Calculated properties

evGW0@r2SCAN predicts that SrCaNBr in P6₃mc (on the lattice of SrCaNI) has a calculated Eg^dir of 3.109 eV.
In experiments on unstrained CuGaS2 (chalcopyrite, I-42d), the band gap is 2.4 eV. GW (G0W0@r2SCAN) gives copper gallium disulfide in P-4m2 (on the lattice of CuGaSe2) a calculated Eg^dir of 0.515 eV.
HSE06 gives Ga₅PAs₃Sb in Imm2 (on the lattice of Al5PAs3Sb) a calculated Eg^dir of 1.097 eV.
RS-DDH gives RbCaAuS₂ in Cmme a calculated Eg^dir of 4.291 eV.
DD-r2SCANH predicts that NaAuO2 in Cmcm has a calculated Eg^dir of 4.084 eV.
LDA predicts that BaPbBO3Br in P3 has a calculated Eg^dir of 3.947 eV.
vdW-DF-C09 predicts that In₂PbI₆ in R3 has a calculated Eg^dir of 1.063 eV.
HSE06 gives PbTi₂O₅ in C2 a calculated Eg^dir of 3.942 eV.
HSE06 predicts that titanium orthosilicate in Cmmm (+1.5% shear strain between [010] and [001]) has a calculated Eg^dir of 2.657 eV.
Hartree-Fock predicts that In₂Al₂P₃Sb in Pmm2 (on the lattice of In2Al2P3As) has a calculated Eg^dir of 6.206 eV.
GLLB-SC predicts that Si₇C in I-42m (at 5 GPa) has a calculated Eg^dir of 0.707 eV.
WC predicts that Li2Ba2ZrS5 in C2/m has a calculated Eg^dir of 1.136 eV.
PBEsol+U+D3(BJ) predicts that LiSr2AuO4 in P4/mmm has a calculated Eg^dir of 1.168 eV.
HSE06 predicts that LiAgPb₂I₆ in R3 (at 8 GPa) has a calculated Eg^dir of 3.309 eV.
DD-r2SCANH predicts that HfSnO4 in Cmmm (+0.5% biaxial strain in the (001) plane) has a calculated Eg^dir of 4.994 eV.
HISS+SOC predicts that Ba2InSbO6 in Fm-3m has a calculated Eg^dir of 4.051 eV.